Computed values

## Ni3CdN in Pm-3m
DFT-r2SCAN results
formation energy: -0.10 eV atom⁻¹

## wurtz-kesterite Ag2ZnSiS4
DFT-r2SCAN results
formation energy: -0.62 eV atom⁻¹

## ScZrTe4 in P2/m
DFT-r2SCAN results
formation energy: -1.08 eV atom⁻¹

## zirconium tin carbide Zr3SnC2 in P6_3/mmc, No. 194
DFT-r2SCAN results
formation energy: -0.95 eV atom⁻¹

## Cu2RuSiSe4 in I-42m, No. 121
DFT-HSE06 results
formation energy: -0.26 eV atom⁻¹

## Fe3Al intermetallic in Fm-3m, No. 225
DFT-r2SCAN results
formation energy: -0.14 eV atom⁻¹
lab value: formation enthalpy = -78 kJ/mol, or -0.202 eV/atom (assessed experimental data)

## strontium germanide Sr2Ge in Fm-3m, No. 225
r2SCAN-L results
formation energy: -0.60 eV atom⁻¹

## Zr12Sn2RuO28(AsO4) in I-42m, No. 121
DFT-r2SCAN results
formation energy: -3.11 eV atom⁻¹

## Hf5NbC6 in P3112
DFT-r2SCAN results
formation energy: -1.03 eV atom⁻¹

## K7Ba8InNb8S32 in P1, No. 1
HSEsol results
formation energy: -1.55 eV atom⁻¹

## Ag2Al2Te3S in C2, No. 5
r2SCAN+rVV10 results
formation energy: -0.50 eV atom⁻¹

## Th5Si4 in Pnma
DFT-r2SCAN results
formation energy: -0.67 eV atom⁻¹

## cesium scandium selenide CsScSe2 in R-3m, No. 166
r2SCAN+rVV10 results
formation energy: -1.86 eV atom⁻¹

## RbNaLiTlF6 in P2_1, No. 4
DFT-r2SCAN results
formation energy: -2.62 eV atom⁻¹

## NaBa4SiS4 in I-4
DFT-r2SCAN results
formation energy: -1.85 eV atom⁻¹

## bismuth scandium telluride BiScTe3 in R3m, No. 160
r2SCAN+rVV10 results
formation energy: -0.83 eV atom⁻¹

## thulium vanadium boride TmV17B36 in P6/mmm, No. 191
DFT-PBEsol results
formation energy: -0.78 eV atom⁻¹

## terbium thorium selenide Tb6ThSe8 in Cmcm, No. 63
DFT-r2SCAN results
formation energy: -2.04 eV atom⁻¹

## Cs4Na3CaSbTe3 in C2/m
HSE06+D3 results
formation energy: -1.13 eV atom⁻¹

## Si3C4 in P4_2/mnm, No. 136
DFT-HSE06 results
formation energy: 0.12 eV atom⁻¹

## HoScReOs3 intermetallic in R3m, No. 160
DFT-r2SCAN results
formation energy: -0.35 eV atom⁻¹

## ordered Ga1.5Al0.5O3 in R-3, No. 148
DFT-HSE06 results
formation energy: -2.23 eV atom⁻¹

## Sc9Hf8Co15 in Fm-3m
DFT-r2SCAN results
formation energy: -0.31 eV atom⁻¹

## silver vanadium oxide Ag7V8O24 in Pm, No. 6
DFT-r2SCAN results
formation energy: -1.87 eV atom⁻¹